Computed values

tetragonal CuMg2InS4 in No. 121; r2SCAN+rVV10; cell volume per atom: 22 Å³ per atom
tetragonal Pd2Ag in No. 139; r²SCAN; cell volume per atom: 16 Å³ per atom
rhombohedral ordered Ba0.2Sr0.8O in No. 166; r²SCAN; cell volume per atom: 18 Å³ per atom
antiperovskite Fe3NiN; r2SCAN+rVV10; cell volume per atom: 11 Å³ per atom
monoclinic Cu2HgSiTe3S in No. 8; r²SCAN; cell volume per atom: 26 Å³ per atom
tetragonal LiLa8Hf15Ir16 in No. 115; GGA-PBEsol; cell volume per atom: 22 Å³ per atom
rhombohedral Ba3SeO6 in No. 148; HSE; cell volume per atom: 16 Å³ per atom
SrMn2F6 in Pnma; r2SCAN+U+rVV10; cell volume per atom: 14 Å³ per atom
orthorhombic LaVSb3 in No. 57; r2SCAN+rVV10; cell volume per atom: 26 Å³ per atom
tetragonal Ba7Sb3O2 in No. 139; r²SCAN; cell volume per atom: 35 Å³ per atom
Ag2HgSiSeS3 in Cm; HSE; cell volume per atom: 23 Å³ per atom
orthorhombic Ho3ZrN4 in No. 65; r²SCAN; cell volume per atom: 14 Å³ per atom
pyrochlore lutetium titanate; r²SCAN; cell volume per atom: 11 Å³ per atom
orthorhombic ZnInGeAs3 in No. 20; r²SCAN; cell volume per atom: 24 Å³ per atom
tetragonal NdZrSb in No. 139; r2SCAN+rVV10; cell volume per atom: 27 Å³ per atom
Zn2HfO4 in P4122; r²SCAN; cell volume per atom: 12 Å³ per atom
triclinic Cu2ZnSiTeSe3 in No. 1; r2SCAN+rVV10; cell volume per atom: 22 Å³ per atom
orthorhombic Ag3SbS4 in No. 31; r2SCANh; cell volume per atom: 24 Å³ per atom
tetragonal Ti5Cu3 in No. 123; r2SCAN+rVV10; cell volume per atom: 15 Å³ per atom
KGdS2 in R-3m; r²SCAN; cell volume per atom: 26 Å³ per atom; vs lab value: volume = 26.29 Å³/atom (293 K, diffraction)
Hf2NiAs in P21/m; r²SCAN; cell volume per atom: 17 Å³ per atom
YPdIn5 in P4/mmm; r²SCAN; cell volume per atom: 23 Å³ per atom
tetragonal CaRuBi in No. 129; r²SCAN; cell volume per atom: 24 Å³ per atom
orthorhombic AgB3O5 in No. 33; r²SCAN; cell volume per atom: 9 Å³ per atom